ScInS2 [R-3m] / PBEsol / V/N 22 Å³/atom
MgIn2SnAs4 [I-42m] / CHGNet 0.3.0 (machine-learned potential) / V/N 29 Å³/atom
InAlN2 [P3m1], +1.6% uniaxial strain along [1-100] / PET-MAD-S 1.6 (machine-learned potential) / V/N 13 Å³/atom
Ruddlesden-Popper Ba2ZrO4 [I4/mmm] / PBEsol / V/N 17 Å³/atom; vs observed: volume 17.16 Å³/atom (diffraction)
Ba4P2O [Cmce], -0.5% biaxial strain in the (001) plane / PET-MAD-S 1.6 (machine-learned potential) / V/N 32 Å³/atom
Li2RaSiSe4 [I-42m] / MS0 / V/N 26 Å³/atom
ZnMnP [P4/nmm] / SOGGA / V/N 13 Å³/atom
RhIn2 [P4/mmm] / r2SCAN-L / V/N 22 Å³/atom
NaBeSb [P-6m2] / PBEsol / V/N 23 Å³/atom; vs observed: NaBeSb (P63/mmc): volume 23.10 Å³/atom (diffraction)
CuAgHgSnSe4 [I-4] / PBEsol / V/N 26 Å³/atom
VNi6Bi [P4/mmm] / HSE06 / V/N 12 Å³/atom
Zn2BiSbO6 [R-3] / PBEsol / V/N 13 Å³/atom
Co7Al [Fm-3m] / HSE06 / V/N 12 Å³/atom
AgGaSnSe4 [I-4] / PET-OMat-S (machine-learned potential) / V/N 28 Å³/atom
Ru3Zn [P-6m2], biaxial ε_∥ = +2%, (10-10) plane / HISS / V/N 14 Å³/atom
NbNi5 [P-62m] / OFR2 / V/N 11 Å³/atom
SrC2 (strontium carbide) [C2/m] / r2SCAN / V/N 19 Å³/atom; vs observed: SrC2 (I4/mmm): volume 19.09 Å³/atom (diffraction)
Mg4Nb2O9 [P6_3/m] / r2SCAN / V/N 11 Å³/atom; vs observed: Mg4Nb2O9 (P-3c1): volume 10.79 Å³/atom (diffraction)
Ca2Pd2Mg [Immm] / MACE-MPA-0 (machine-learned potential) / V/N 23 Å³/atom
HfPdGeSi [Pmn2_1] / HSE06 / V/N 17 Å³/atom
KNaHgF6 [P312] / PBEsol / V/N 18 Å³/atom
ordered AuGaTe1.5Se0.5 [C2] / HSE06 / V/N 29 Å³/atom
HfHgS2 [R-3m] / optB88-vdW / V/N 27 Å³/atom
RbSi (rubidium silicide) [P3m1] / r2SCAN+D4 / V/N 37 Å³/atom; vs observed: RbSi (P-43n): volume 34.66 Å³/atom (293 K, diffraction)